Calculated properties

crystal; symmetry; system; functional; remark; result; experimental value
CdAg2Mg; Fm-3m, No. 225; (110) face, 9.3-Å-thick slab; LDA; doubtful; density of states within about 0.2 eV of the Fermi energy 0.340 states/eV per atom; -
ZnMgGeS4; Imma, No. 74; -; PBEsol; -; "Hill-averaged shear modulus GH 23.87 GPa; modulus of elasticity (Hill average) 64.72 GPa; ν_VRH 0.356; longitudinal sound velocity vl (polycrystalline) 5.470 km/s; polycrystalline shear wave velocity 2.589 km/s; Debye temperature from elastic wave velocities 323.0 K"; -
CdPdCa2; Amm2, No. 38; (010) face, 4.2-Å-thick slab; PBE; -; workfunction 2.87 eV; -
Al6InYO12; P1, No. 1; -; LDA; doubtful: it includes the strain energy of another functional's geometry; ΔEf -3.18 eV/atom; -
hafnium disulfide; -; 2D form; LAK; -; electron affinity χ 4.97 eV; -
Sn4Au; -; thin film exposing the (001) face, roughly 10 angstroms thick; PBE; -; workfunction 4.30 eV; -
PbNi2Hf2Si; P-4m2, No. 115; -; PBEsol; -; "theoretical density 11.34 g/cm3; average distance from each atom to its closest neighbor 2.543 angstrom; Si–neighbour distance averaged over the 4 closest atoms 2.496 angstrom; Pb–neighbour distance averaged over the 4 closest atoms 2.638 angstrom"; -
TiGeSi; F222; As substituting for Si, 1 in 12; PBEsol; -; ΔE_sub -0.07 eV; -
L12 Ir3Ta; Pm-3m, No. 221; (111) face, 9.1-Å-thick slab; PBE; -; "average distance from each atom to its closest neighbor 2.666 angstrom; film thickness (nucleus to nucleus) 6.691 angstrom; min. internuclear distance 2.638 angstrom"; -
T′-Nd2CuO4; I4/mmm; -; r2SCAN; -; "density of states within about 0.2 eV of the Fermi energy 1.248 states/eV per atom; electron spin polarization in an energy window around EF 93.59 %; largest local spin magnetic moment μ_spin 2.828 μ_B"; ordered moment = 1.3 μB (for Nd, 0.4 K, neutron diffraction)
Zr2VCoH6; Amm2; -; PBE; -; "lattice parameter along the a axis 4.430 angstrom; cell parameter along the b axis 3.578 angstrom; length of lattice vector c 10.58 angstrom; theoretical density 5.907 g/cm3; average distance from each atom to its closest neighbor 1.788 angstrom; min. internuclear distance 1.588 angstrom"; -
Mo3WTa2; Amm2, No. 38; (010) face, 6.9-Å-thick slab; r2SCAN; doubtful: it includes the strain energy of another functional's geometry; surface energy σ 3.05 J m-2; -